{"formula": "AlAs (aluminium arsenide)", "xc": "PBE", "calculated minimum direct band gap [eV]": 1.953, "observed": "smallest direct gap = 3.1 eV"}
{"formula": "wurtzite boron monophosphide", "case": "ε_biax = +1.6% in the (11-20) plane", "xc": "SCAN", "calculated minimum direct band gap [eV]": 2.890, "observed": "BP (F-43m): smallest direct gap = 4.25 eV (film, photo- and electroreflectance)"}